DFT results

Ba-Pt-Zn-Sn compound BaPtZnSn2 in P4/nmm, no. 129
functional: r2SCAN
shear elastic modulus: 29.3 GPa
Young's modulus E: 76.9 GPa
negative ratio of transverse to axial strain: 0.31
volumetric mass density: 8.49 g/cm^3
incompressibility K: 68.4 GPa
A^U: 0.15

gold aluminum telluride (AuAlTe2) in Cc, no. 9
functional: r2SCAN+rVV10
shear elastic modulus: 12.1 GPa
Young's modulus E: 30.2 GPa
negative ratio of transverse to axial strain: 0.24
volumetric mass density: 6.64 g/cm^3
incompressibility K: 15.2 GPa
A^U: 2.4

chromium titanium oxide (CrTiO4) in P2/c, no. 13
functional: r2SCAN+U
shear elastic modulus: 107 GPa
Young's modulus E: 279 GPa
negative ratio of transverse to axial strain: 0.31
volumetric mass density: 4.61 g/cm^3
incompressibility K: 240 GPa
A^U: 0.32

Nb-V-Ir compound Nb2VIr in Ama2, no. 40
functional: r2SCAN
shear elastic modulus: 113 GPa
Young's modulus E: 292 GPa
negative ratio of transverse to axial strain: 0.30
volumetric mass density: 11.2 g/cm^3
incompressibility K: 237 GPa
A^U: 0.40

NbOIBr2 in C2, no. 5
functional: r2SCAN+rVV10
shear elastic modulus: 12.3 GPa
Young's modulus E: 30.2 GPa
negative ratio of transverse to axial strain: 0.23
volumetric mass density: 4.75 g/cm^3
incompressibility K: 16.1 GPa
A^U: 1.5

Hf-Mn-In compound Hf3Mn2In in P4/mmm, no. 123
functional: r2SCAN
shear elastic modulus: 71.5 GPa
Young's modulus E: 184 GPa
negative ratio of transverse to axial strain: 0.28
volumetric mass density: 11.9 g/cm^3
incompressibility K: 141 GPa
A^U: 0.23

C6H16Cl4N2Pb in P21/c, no. 14
functional: r2SCAN+rVV10
shear elastic modulus: 5.5 GPa
Young's modulus E: 14.9 GPa
negative ratio of transverse to axial strain: 0.35
volumetric mass density: 2.28 g/cm^3
incompressibility K: 16.6 GPa
A^U: 0.92

CuSeO3 (copper selenite) in P-1, no. 2
functional: r2SCAN
shear elastic modulus: 17.7 GPa
Young's modulus E: 42.9 GPa
negative ratio of transverse to axial strain: 0.21
volumetric mass density: 4.67 g/cm^3
incompressibility K: 15.9 GPa
A^U: 5.4

ruthenium germanide (RuGe) in Pnma, no. 62
functional: r2SCAN
shear elastic modulus: 86.9 GPa
Young's modulus E: 228 GPa
negative ratio of transverse to axial strain: 0.31
volumetric mass density: 9.81 g/cm^3
incompressibility K: 195 GPa
A^U: 0.42

lanthanum indium selenide (La2InSe) in Cmcm, no. 63
functional: r2SCAN+rVV10
shear elastic modulus: 28.1 GPa
Young's modulus E: 73.2 GPa
negative ratio of transverse to axial strain: 0.30
volumetric mass density: 6.42 g/cm^3
incompressibility K: 60.5 GPa
A^U: 2.1

Ca2Mg5As3N2 in I4/mmm, no. 139
functional: r2SCAN
shear elastic modulus: 51.9 GPa
Young's modulus E: 127 GPa
negative ratio of transverse to axial strain: 0.22
volumetric mass density: 3.59 g/cm^3
incompressibility K: 76.2 GPa
A^U: 0.16

La6As3P2Se in C2/m, no. 12
functional: r2SCAN+rVV10
shear elastic modulus: 45.6 GPa
Young's modulus E: 114 GPa
negative ratio of transverse to axial strain: 0.25
volumetric mass density: 5.80 g/cm^3
incompressibility K: 75.4 GPa
A^U: 0.91

Ca-In-Ga compound Ca6In5Ga in Cmmm, no. 65
functional: r2SCAN
shear elastic modulus: 23.8 GPa
Young's modulus E: 59.2 GPa
negative ratio of transverse to axial strain: 0.24
volumetric mass density: 4.43 g/cm^3
incompressibility K: 38.6 GPa
A^U: 2.6

La2H4Se in R-3m, no. 166
functional: r2SCAN
shear elastic modulus: 45.4 GPa
Young's modulus E: 112 GPa
negative ratio of transverse to axial strain: 0.24
volumetric mass density: 5.55 g/cm^3
incompressibility K: 71.3 GPa
A^U: 0.37

chromium gallium arsenide (Cr6GaAs) in R-3, no. 148
functional: r2SCAN
shear elastic modulus: 57.0 GPa
Young's modulus E: 141 GPa
negative ratio of transverse to axial strain: 0.23
volumetric mass density: 6.52 g/cm^3
incompressibility K: 88.4 GPa
A^U: 0.35

Ta4AlC3 MAX phase
functional: r2SCAN
shear elastic modulus: 158 GPa
Young's modulus E: 392 GPa
negative ratio of transverse to axial strain: 0.24
volumetric mass density: 12.8 g/cm^3
incompressibility K: 251 GPa
A^U: 0.04
experimental value: shear modulus 132 GPa (β, 413 MAX phase), Young's modulus 324 GPa, Poisson's ratio 0.23 (β), density 13.2 g/cm³ (β (413 MAX phase), theoretical density from lattice parameters), bulk modulus 261 GPa (high-pressure X-ray diffraction)

scandium tantalum ruthenium boride (Sc2TaRu5B2) in P4/mbm, no. 127
functional: r2SCAN
shear elastic modulus: 115 GPa
Young's modulus E: 297 GPa
negative ratio of transverse to axial strain: 0.29
volumetric mass density: 9.76 g/cm^3
incompressibility K: 238 GPa
A^U: 0.10

Ti4C3P in R-3m, no. 166
functional: r2SCAN
shear elastic modulus: 157 GPa
Young's modulus E: 380 GPa
negative ratio of transverse to axial strain: 0.21
volumetric mass density: 4.72 g/cm^3
incompressibility K: 221 GPa
A^U: 0.05

Zr-Sn compound ZrSn3 in Cmcm, no. 63
functional: r2SCAN
shear elastic modulus: 42.2 GPa
Young's modulus E: 108 GPa
negative ratio of transverse to axial strain: 0.27
volumetric mass density: 7.65 g/cm^3
incompressibility K: 79.3 GPa
A^U: 0.37

Hf4AuC2N in R-3m, no. 166
functional: r2SCAN
shear elastic modulus: 131 GPa
Young's modulus E: 325 GPa
negative ratio of transverse to axial strain: 0.24
volumetric mass density: 13.9 g/cm^3
incompressibility K: 209 GPa
A^U: 0.16

yttrium nickel silicide (YNi5Si2) in Immm, no. 71
functional: r2SCAN
shear elastic modulus: 80.6 GPa
Young's modulus E: 208 GPa
negative ratio of transverse to axial strain: 0.29
volumetric mass density: 6.95 g/cm^3
incompressibility K: 164 GPa
A^U: 0.52

barium silver silicide (BaAg2Si2) in I4/mmm, no. 139
functional: r2SCAN
shear elastic modulus: 40.6 GPa
Young's modulus E: 102 GPa
negative ratio of transverse to axial strain: 0.26
volumetric mass density: 6.24 g/cm^3
incompressibility K: 70.0 GPa
A^U: 0.25

Ta-Pt-Zn compound TaPtZn in P-62m, no. 189
functional: r2SCAN
shear elastic modulus: 95.4 GPa
Young's modulus E: 250 GPa
negative ratio of transverse to axial strain: 0.31
volumetric mass density: 15.9 g/cm^3
incompressibility K: 217 GPa
A^U: 0.07

Ni4GeVO8 in I-4m2
functional: r2SCAN+U
shear elastic modulus: 79.0 GPa
Young's modulus E: 210 GPa
negative ratio of transverse to axial strain: 0.33
volumetric mass density: 5.73 g/cm^3
incompressibility K: 203 GPa
A^U: 0.17

SrMg2Al2 in I4/mmm
functional: r2SCAN
shear elastic modulus: 23.5 GPa
Young's modulus E: 59.4 GPa
negative ratio of transverse to axial strain: 0.26
volumetric mass density: 2.45 g/cm^3
incompressibility K: 41.3 GPa
A^U: 0.69

bismuth iron scandium oxide (BiFe2ScO6) in R3, no. 146
functional: r2SCAN+U
shear elastic modulus: 70.4 GPa
Young's modulus E: 184 GPa
negative ratio of transverse to axial strain: 0.31
volumetric mass density: 6.57 g/cm^3
incompressibility K: 156 GPa
A^U: 0.22

Sc-Hf-Ni compound ScHfNi2 in Fm-3m, no. 225
functional: r2SCAN
shear elastic modulus: 51.7 GPa
Young's modulus E: 138 GPa
negative ratio of transverse to axial strain: 0.34
volumetric mass density: 9.03 g/cm^3
incompressibility K: 141 GPa
A^U: 0.00

Cu2ZrTeS2 in C2/m, no. 12
functional: r2SCAN
shear elastic modulus: 19.9 GPa
Young's modulus E: 51.7 GPa
negative ratio of transverse to axial strain: 0.30
volumetric mass density: 5.00 g/cm^3
incompressibility K: 37.8 GPa
A^U: 0.98

scandium indium hafnium selenide (Sc3In3HfSe8) in R-3m, no. 166
functional: r2SCAN+rVV10
shear elastic modulus: 27.4 GPa
Young's modulus E: 67.2 GPa
negative ratio of transverse to axial strain: 0.23
volumetric mass density: 5.46 g/cm^3
incompressibility K: 40.7 GPa
A^U: 0.53

Zr-Zn-In compound Zr2ZnIn3 in Cmmm, no. 65
functional: r2SCAN
shear elastic modulus: 56.1 GPa
Young's modulus E: 141 GPa
negative ratio of transverse to axial strain: 0.25
volumetric mass density: 7.87 g/cm^3
incompressibility K: 94.9 GPa
A^U: 0.27

La-Au-Zn compound La5Au2Zn in I4/mcm, no. 140
functional: r2SCAN
shear elastic modulus: 14.5 GPa
Young's modulus E: 38.9 GPa
negative ratio of transverse to axial strain: 0.34
volumetric mass density: 8.13 g/cm^3
incompressibility K: 37.1 GPa
A^U: 0.80

PbB2O3F2 in P31m, no. 157
functional: r2SCAN
shear elastic modulus: 58.6 GPa
Young's modulus E: 139 GPa
negative ratio of transverse to axial strain: 0.19
volumetric mass density: 6.24 g/cm^3
incompressibility K: 64.2 GPa
A^U: 1.5